DFT results

| Formula | Space group | System | Functional | Remark | Result | expt. |
|---|---|---|---|---|---|---|
| Pb4S3Sn2Te3 | P3m1, #156 | Ga_Sn (next to 3 S and 3 Te), site fraction 1/6 | AM05 | doubtful | cell spin magnetic moment 0.011 μ_B; maximum site-projected spin moment 0.001 μ_B | - |
| ferroelectric lithium niobate | - | Si_Li, 12.5% Si doping | DFT-HSE06 | - | computed maximum bandgap in the neighbourhood of the Fermi energy 3.420 eV; computed E_gap (HOMO-LUMO) 1.034 eV; cell spin magnetic moment 3 μ_B; maximum site-projected spin moment 0.427 μ_B | undoped LiNbO3 (R3c): optical gap 3.83 eV (optical absorption) |
| MgLa2SiO6 | I4/m | Au substituting for Mg, 1 in 4 | vdW-DF-cx | - | computed maximum bandgap in the neighbourhood of the Fermi energy 1.517 eV; computed E_gap (HOMO-LUMO) 0.489 eV | - |
| Pb4SeTe3 | Pmmm | neutral O interstitial, 32-atom cell, from the pure elements | DFT-r2SCAN | - | formation energy -0.6 eV | - |